Calculated properties

Calculations on HfFeGa5 (P4/mmm) (-3.6% uniaxial strain along [100]) with MS-B86bl yield a volume of 15.5 Å³ per atom. With MACE-MPA-0 (machine-learned potential), we obtain for La6As2PSb3 (C2/m) a volume of 32.0 Å³ per atom. With HSE06, we obtain for LaSr4 (R-3m) a volume of 51.2 Å³ per atom. With r2SCAN+rVV10, we obtain for B2Ba2CdO6 (C2/m) a volume of 13.4 Å³ per atom. Calculations on Ge6S3Se2Te (C2/m) with r2SCAN yield a volume of 22.8 Å³ per atom. Calculations on MgZr2Zn (P4/mmm) with PBEsol yield a volume of 19.3 Å³ per atom. Calculations on Ir2CuZn (P4mm) (-1.5% uniaxial strain along [100]) with LDA yield a volume of 13.0 Å³ per atom. Calculations on Br2HfI4In2 (C2/m) with HSE06 yield a volume of 40.5 Å³ per atom. With r2SCAN, we obtain for O6Sr2TaTl (Fm-3m) a volume of 14.4 Å³ per atom. With HSE06, we obtain for CsIO3 (caesium iodate) (R3m) a volume of 21.3 Å³ per atom. As measured, it has a volume of 20.37 Å³/atom (296 K, diffraction). With PBEsol, we obtain for IrZn6 (Fm-3m) a volume of 14.8 Å³ per atom. Calculations on Al2AsIn3Sb4 (R3m) with vdW-DF2 yield a volume of 35.2 Å³ per atom. With SevenNet-l3i5+D3(BJ) (machine-learned potential), we obtain for AgAsSr (P4/nmm) a volume of 23.9 Å³ per atom. In the lab, AgAsSr (P63/mmc) shows a volume of 24.55 Å³/atom (diffraction). Calculations on Al2GaInP2Sb2 (P2) (biaxially strained by +2.4% in the (001) plane) with PET-OMat-S (machine-learned potential) yield a volume of 27.2 Å³ per atom. With HSE06, we obtain for Zn2Cd4SeTe5 (P3m1) (-1.5% biaxial strain in the (0001) plane) a volume of 31.5 Å³ per atom. Calculations on ScO2 (scandium dioxide) (P-1) (uniaxial [001] strain of +3%) with r2SCAN+D3(BJ) yield a volume of 10.9 Å³ per atom.